Computed values

According to PET-MAD-S 1.6 (machine-learned potential), BaPdHgGa (space group R3m) has a polycrystalline shear modulus in the Voigt-Reuss-Hill approximation of 17.23 GPa, an E_VRH of 46.51 GPa, an elastic stiffness constant C11 of 85.76 GPa, an elastic stiffness constant C12 of 54.83 GPa, an elastic stiffness constant C13 of 38.91 GPa and an elastic stiffness constant C33 of 52.78 GPa.
At the MS-PBEl level, Sc2ZrPdPt2 (space group C2/c) ((001)-plane biaxial strain: -1%) shows a DOS within ~0.4 eV of EF of 0.499 states/eV per atom.
At the LDA level, CsKMg2Sb2 (space group P4mm) shows an orientationally averaged effective hole mass (harmonic average) of 0.453 mₑ.
According to AM05, La2Co3AgSi4 (space group C222) has a DOS within ~0.4 eV of EF of 0.773 states/eV per atom, a DOS spin polarization near EF of -6.07 % and a maximum site-projected spin moment of 0.784 Bohr magnetons.
At the HSE level, RbLiMg3O4 (space group Cm) shows an enthalpy of formation of -2.28 eV atom⁻¹.
According to BLYP, KBrF2 (space group P63/mmc) (with the lattice vectors of RbBrF2) (remark: doubtful: it relaxed to a cell whose proportions differ from the given one's by over 8%; without LO-TO splitting) has a highest Γ-point phonon frequency of 458 cm-1.
At the WC level, fcc aluminium (uniaxial strain ε = -2.4% along [111]) shows a DOS within ~0.2 eV of EF of 0.374 states/eV per atom, an average Fermi velocity of 14.88 10⁵ m/s, a ħω_p (directional average) of 12.43 eV, a ħω_p,ab of 12.60 eV, a c-axis Drude plasma frequency of 12.09 eV and an orientationally averaged ρλ figure of merit of 4.988 10⁻¹⁶ Ω m². In experiments on unstrained Al (Fm-3m), the plasma energy is 14.98 eV, the plasma energy is 12.3 eV (Drude fit to optical data) and the product of resistivity and mean free path is 7.6 10⁻¹⁶ Ω m² (single crystal, by Fuchs' model, residual resistivity against thickness). In experiments on unstrained Al (fcc, Fm-3m), the plasma energy is 14.75 eV (optical).
At the GGA-PBEsol level, Ba2MnH7 (space group Cm) (with the lattice vectors of Ba2ReH7) (remark: without LO-TO splitting) shows a highest Γ-point phonon frequency of 1841 cm-1.